a (100)-oriented tetragonal CuBiSeO surface [P4/nmm] (7.8 Å film) was studied in DFT (r2SCAN), where its electron affinity (EA) equals 3.6 eV.
A lead-on-silver substitution in rhombohedral ordered AgCl<sub>0.5</sub>Br<sub>0.5</sub> [R-3m] (1 in 14) was studied in PET-OMat-S (machine-learned potential), where its substitutional energy equals -0.4 eV.
Within DFT-LDA, cubic BiK<sub>3</sub> [Fm-3m] is found to have a V/N of 36 Å^3/atom. Experimentally, BiK3 (P63/mmc) has a volume of 45.17 Å³/atom (diffraction).
orthorhombic tridymite (SiO<sub>2</sub>) [C222<sub>1</sub>] was studied in DFT-LDA, where its theoretical smallest direct gap equals 5.711 eV. In the lab, SiO2 (P42/mnm) shows an optical gap of 8.75 eV (single crystal, 290 K, optical absorption threshold).
The (100) surface of Tl2AlInSe4 [I-42m] (4.0 Å film) was studied in DFT (PBEsol), where its theoretical smallest direct gap equals 1.121 eV.
Within PBE+D3, the (0001) surface of SnGe [R-3m] (7.1 Å film, hydrogen-capped) is found to have an ionization potential of 4.6 eV.
The (100) surface of theta-Al2O3 [C2/m] (22.9 Å film) was studied in DFT (PBEsol), where its ionization potential equals 6.8 eV.
Au substituting for Zn in ZnTlGaO4 [R3m] (1 in 4) was studied in hybrid DFT (HSE06) (remark: doubtful: the moment doesn't fit the electron count, so bands are partly filled on this k-mesh), where its theoretical largest spacing between adjacent energy levels near the Fermi level equals 0.242 eV, its theoretical occupied-unoccupied gap equals 0.000 eV, its M<sub>tot</sub> per cell equals 0.748 μB and its maximum spin magnetic moment on a single atom equals 0.398 μB.
Within DFT (PBE), a (11-20)-oriented rhombohedral SnPbSeTe surface [R3m] (6.7 Å film) is found to have an electron affinity (EA) of 4.0 eV.
Within DFT (PBEsol), rhombohedral NbTaCN [R3m] is found to have a D(E) averaged from about 0.2 eV below to about 0.2 eV above E<sub>F</sub> of 0.297 states/eV per atom and an average Fermi velocity of 7.865 10⁵ m/s.
The (100) surface of GeSi3O8 [Cmmm] (9.1 Å film) was studied in DFT (r2SCAN), where its electron affinity (EA) equals 4.6 eV.
a (111)-oriented cubic intermetallic MgIn<sub>3</sub> surface [Pm-3m] (8.0 Å film) was studied in PET-OMat-S (machine-learned potential), where its γ<sub>surf</sub> equals 0.3 J m-2.
Within DFT (PBE), a (11-20)-oriented trigonal ordered Mg<sub>0.5</sub>Cd<sub>0.25</sub>Zn<sub>0.25</sub>O surface [P3m1] (8.3 Å film) is found to have a theoretical band-gap energy of 1.6 eV.
a (001)-oriented orthorhombic FeTe<sub>2</sub> surface (7.8 Å film) was studied in DFT (PBE) (remark: doubtful), where its work function φ equals 4.7 eV.
Within DFT (PBEsol), trigonal tantalum niobium carbide Ta<sub>2</sub>NbC<sub>3</sub> [P-3m1] (remark: without LO-TO splitting) is found to have a maximum zone-center phonon frequency (no LO-TO splitting) of 669 cm⁻¹.
Within DFT (PBE), cubic calcium niobium oxide Ca<sub>3</sub>NbO<sub>4</sub> [Pm-3m] is found to have a D(E) averaged from about 0.4 eV below to about 0.4 eV above E<sub>F</sub> of 0.399 states/eV per atom.
Within DFT (r2SCAN), a tantalum-on-tungsten substitution in orthorhombic ruthenium tungsten oxide RuWO<sub>5</sub> [Pmma] (1 in 4) is found to have a D(E) averaged from about 0.4 eV below to about 0.4 eV above E<sub>F</sub> of 0.180 states/eV per atom.
Within DFT (r2SCAN), the (001) surface of Ta2NbGe6 [C222] (6.8 Å film) is found to have a D(E) averaged from about 0.2 eV below to about 0.2 eV above E<sub>F</sub> of 0.904 states/eV per atom.
Within r²SCAN+D3(BJ)-ATM, a neutral Si vacancy in SnSiO4 [C2221] (24-atom cell) is found to have a M<sub>tot</sub> per cell of 4 μB and a maximum spin magnetic moment on a single atom of 1.112 μB.
A chlorine-on-oxygen substitution (site 5 of 5) in monoclinic ordered Ge<sub>0.5</sub>Si<sub>0.5</sub>O<sub>2</sub> [C2] (1 in 24) was studied in DFT (PBE), where its theoretical largest spacing between adjacent energy levels near the Fermi level equals 3.809 eV and its theoretical occupied-unoccupied gap equals 0.000 eV.
Within DFT (PBEsol), a neutral N interstitial in ZnGeN2 [P3m1] (36-atom cell) is found to have a theoretical occupied-unoccupied gap of 0.000 eV.
Within PBE0@PBE, a sheet of Sn3PtSe8 [C2/m] (2 layers) is found to have an ionization potential of 6.7 eV.
N substituting for O (2-fold site) in TiO2 [Pnma] (1 in 16) was studied in DFT (PBEsol), where its M<sub>tot</sub> per cell equals 1 μB and its maximum spin magnetic moment on a single atom equals 0.509 μB.
Within DFT (PBE), a freestanding sheet of SnBaPCl (remark: doubtful) is found to have an electron affinity (EA) of 3.7 eV.
Within HSE06@PBE, tetragonal perovskite HfSrO<sub>3</sub> is found to have a theoretical band-gap energy of 5.9 eV. Experiment gives HfSrO3 (cubic perovskite, Pm-3m) a band gap of 6.1 eV.
Within PBE+D2, GaAl2 [I4/mmm] (remark: doubtful: it includes the strain energy of another functional's geometry) is found to have an enthalpy of formation of 0.0 eV atom⁻¹.
An antimony-on-tin substitution (site 2 of 2) in orthorhombic ordered Sn<sub>0.5</sub>Ge<sub>0.25</sub>Si<sub>0.25</sub>O<sub>2</sub> [Cmm2] (1 in 4) was studied in DFT (PBE), where its theoretical largest spacing between adjacent energy levels near the Fermi level equals 0.454 eV and its theoretical occupied-unoccupied gap equals 0.000 eV.
A neutral vacancy on the ruthenium sublattice in tetragonal tantalum ruthenium nitride TaRuN [P4/nmm] (24-atom cell) was studied in LAK, where its D(E) averaged from about 0.4 eV below to about 0.4 eV above E<sub>F</sub> equals 0.433 states/eV per atom.
a (001)-oriented diamond-cubic Ge surface (13.0 Å film, hydrogen-capped) was studied in DFT (PBE), where its slab thickness between the outermost non-H nuclei equals 11.39 angstrom and its d<sub>min</sub> (non-H atoms only) equals 2.472 angstrom.
Within DFT-LDA, a freestanding sheet of rhombohedral ScGeBiTe<sub>4</sub> [R3m] (1 layer) (remark: doubtful) is found to have an electron affinity (EA) of 3.8 eV.
a (010)-oriented orthorhombic magnesium zinc oxide MgZn<sub>2</sub>O<sub>3</sub> surface [Imm2] (14.5 Å film) was studied in DFT (r2SCAN), where its γ<sub>surf</sub> equals 1.2 J m-2.
Within DFT-LDA, Ge substituting for Al in AlBN2 [R3m] (1 in 7) (remark: doubtful) is found to have a M<sub>tot</sub> per cell of 0.000 μB and a maximum spin magnetic moment on a single atom of 0.000 μB.